Ni4B3 (C2/c), +1.5% biaxial strain in the (100) plane
functional: DFT-PBE
longest distance from B to its first shell of neighbours: 2.128 Å
strain normal to the (100) plane: -1.056 %

ordered Hg$_{0.5}$Zn$_{0.5}$Te (P3m1)
functional: PET-OMat-S+D3(BJ) (machine-learned potential)
remark: without LO-TO splitting
top optical phonon: 174 cm⁻¹

TiNbO$_4$ (Cmmm)
functional: DFT-PBEsol
density: 5.144 g/cm³
mean distance to the nearest neighbour: 1.982 Å
lattice constant a: 6.620 Å
lattice constant b: 6.754 Å
lattice constant c: 2.956 Å
mean distance from the Nb site to its 6 nearest neighbours: 2.021 Å

V$_3$Se$_4$ (C2/m), spins antiparallel between neighbouring (010) planes
functional: DFT-PBEsol
volume: 17 Å³ per atom
expt.: V3Se4 (C2/m): volume 18.24 Å³/atom (diffraction)

Os (P63/mmc), at 6 GPa
functional: DFT-PBE
density of states within about 0.2 eV of the Fermi level: 0.589 states/eV per atom
mean Fermi velocity: 7.815 10⁵ m/s
Drude plasma energy (mean over directions): 8.470 eV
Drude plasma energy (in the basal plane): 7.985 eV
Drude plasma energy (along c): 9.364 eV
resistivity times mean free path, ρλ (mean over directions): 5.535 10⁻¹⁶ Ω m²

InNa$_3$ (Fm$\bar{3}$m), same cell size and shape as Na$_3$Hg
functional: DFT-PBEsol
lowest optical phonon at the zone centre (negative if imaginary): 90.20 cm⁻¹

NiO (P4/mmm), same cell size and shape as SnO
functional: rev-vdW-DF2
computed band gap: 0.0 eV
expt.: unstrained NiO (rocksalt (cubic), Fm-3m): band gap 4.3 eV

MoRu$_{11}$ (Pmm2), +3% [100] uniaxial strain
functional: CHGNet 0.3.0 (machine-learned potential)
volume: 14 Å³ per atom

Ta$_2$C (Pbcn)
functional: WC
density of states within about 0.4 eV of the Fermi level: 0.361 states/eV per atom

Li$_2$H$_2$SeO$_5$ (P2$_1$), -2.4% [001] uniaxial strain
functional: DFT-PBEsol
mean electron mass: 0.76 electron masses

TiBrCl (Fddd)
functional: PET-OMat-S (machine-learned potential)
volume: 23 Å³ per atom

rock-salt YAs (Fm-3m)
functional: DFT-PBEsol
density of states within about 0.2 eV of the Fermi level: 0.118 states/eV per atom
shear modulus (Hill average): 54.01 GPa
Young's modulus (Hill average): 133.1 GPa
elastic constant C11: 200.4 GPa
elastic constant C12: 24.05 GPa
elastic constant C44: 38.47 GPa

AlRu$_2$Mo (Fm$\bar{3}$m)
functional: DFT-r2SCAN
bulk modulus: 260 GPa

Ni$_5$Sc (P6/mmm)
functional: DFT (LDA)
net moment: 0.3 μB per atom

FeSb2 (I4/mcm)
functional: DFT (LDA)
remark: not the ground state; doubtful: it includes the strain energy of another functional's geometry
energy of formation: 0.2 eV per atom
expt.: FeSb2 (Pnnm): formation enthalpy -15.1 kJ/mol (298 K)

ordered Sn$_{0.25}$Si$_{0.75}$ (R3m)
functional: GFN1-xTB (tight binding)
remark: without LO-TO splitting
top optical phonon: 458 cm⁻¹

NaH$_4$BO$_4$ (P2$_1$/c), under 2 GPa pressure
functional: PBE0@PBE
computed band gap: 8.0 eV

Sn$_2$LaKO$_6$ (P4/mmm)
functional: DFT-PBE
mean electron mass: 0.19 electron masses

epsilon-FeSi (P213)
functional: DFT (LDA)
volume: 10 Å³ per atom

ordered Hf$_{0.25}$Zr$_{0.25}$Ti$_{0.5}$O$_2$ (Pmmm), ε$_{biax}$ = +2% in the (001) plane
functional: DFT-r2SCAN
hole mass (harmonic mean over directions): 2.247 m_e
energy relative to the unstrained cell: 16.16 meV/atom
mean in-plane stress, positive in tension: 10.69 GPa

PtHg2 (P4/mmm), -3% uniaxial strain along [110]
functional: DFT-PBEsol
lowest optical phonon at the zone centre (negative if imaginary): 49.43 cm⁻¹

La$_5$Sb$_3$ (P6$_3$/mcm), same cell size and shape as La$_5$Pb$_3$
functional: DFT-PBE
lowest optical phonon at the zone centre (negative if imaginary): 44.95 cm⁻¹

Al$_2$Co (Cmcm)
functional: DFT-PBEsol
density of states within about 0.2 eV of the Fermi level: 0.481 states/eV per atom
shear modulus (Hill average): 60.56 GPa
Young's modulus (Hill average): 159.9 GPa
Drude plasma energy (mean over directions): 4.287 eV
resistivity times mean free path, ρλ (mean over directions): 12.77 10⁻¹⁶ Ω m²
Poisson's ratio (Hill average): 0.320

GaPSe3 (R-3)
functional: DFT (LDA)
elastic constant C33: 32.90 GPa
elastic constant C44: 10.32 GPa
Poisson's ratio (Hill average): 0.318

CrYO$_3$ (R$\bar{3}$c)
functional: DFT (LDA)
remark: not the ground state
volume: 10 Å³ per atom

AuLuGe (P6$_3$mc), +0.5% [0001] uniaxial strain
functional: MACE-MPA-0 (machine-learned potential)
energy relative to the unstrained cell: 0.107 meV/atom
uniaxial stress, positive in tension: 0.349 GPa

VTa$_2$C$_3$ (I4/mmm), ε$_{biax}$ = +0.75% in the (001) plane
functional: DFT-PBE
computed band gap: 0.0 eV

BN (P-6m2), +2% biaxial strain in the (0001) plane
functional: r2SCAN+rVV10
volume: 9 Å³ per atom
expt.: unstrained BN (F-43m): volume 5.91 Å³/atom (diffraction)

AgSbSeTe (P3m1)
functional: DFT-PBE
lattice constant a: 4.235 Å
lattice constant c: 6.922 Å
density: 6.735 g/cm³
mean distance to the nearest neighbour: 2.953 Å
shortest distance from Se to its first shell of neighbours: 2.924 Å
longest distance from Se to its first shell of neighbours: 2.959 Å

In5Al3P7As (Cm), -1.5% biaxial strain in the (001) plane
functional: PET-OMAD-S (machine-learned potential)
energy relative to the unstrained cell: 2.973 meV/atom
mean in-plane stress, positive in tension: -1.394 GPa

Eu2BN2F (Pnma)
functional: PBE+U
volume: 17 Å³ per atom

SnCuAg$_2$ (Pmm2), under 20 GPa pressure
functional: PET-MAD-S 1.6 (machine-learned potential)
volume: 15 Å³ per atom